DFT results

PBE predicts that In2Ni7K4 (space group R-3m, no. 166) has a volume of 23.2 A^3/atom.
PBE gives ZnPbS2 (space group R3m, no. 160) a calculated minimum direct band gap of 1.233 eV.
rVV10 predicts that PbScPCl2 (space group P-6m2, no. 187) has an effective mass of electrons of 0.41 m₀.
SevenNet-0 (machine-learned potential) gives Ge2SiN4 (space group P21/m, no. 11) ((001) biaxial strain, ε = +3%) a volume of 12.4 A^3/atom.
When InN (P63mc) is measured, the volume is 15.39 Å³/atom (diffraction). PET-MAD-S 1.6 (machine-learned potential) predicts that InN (space group F-43m, no. 216) has a volume of 15.6 A^3/atom.
SevenNet-0 (machine-learned potential) gives Mo3WC4 (space group Pmm2, no. 25) ((001) biaxial strain, ε = +2.4%) an elastic strain energy of 20.51 meV atom⁻¹ and an average in-plane normal stress (+ tensile, − compressive) of 12.35 GPa.
WC predicts that NiFe5O8 (space group F-43m, no. 216) has a near-Fermi-level density of states (DOS, window half-width ≈ 0.4 eV) of 0.703 states/eV per atom, a spin polarization near the Fermi level of -14.15 % and a largest on-site spin moment of 3.388 μB.
In the lab, GaLiO2 (orthorhombic, point group mm2, Pna21) shows a density of 4.187 g/cm³ (single crystal). PBEsol gives GaLiO2 (space group P4/mmm, no. 123) a density of 5.424 g/cc and an average nearest-neighbor distance of 1.906 Å.
PBE predicts that CuNi (space group P-6m2, no. 187) has a formation enthalpy of 0.03 eV per atom.
HSE06 gives SnGeSbGaTe5 (space group P3m1) a calculated band-gap energy of 0.00 eV.
MACE-MPA-0 (machine-learned potential) predicts that BeZnO2 (space group P3m1) has a volume of 9.6 A^3/atom.
GFN1-xTB (tight binding) predicts that AlGa3P4 (space group P3m1, no. 156) (uniaxial [0001] strain of +2%) has a volume of 22.5 A^3/atom.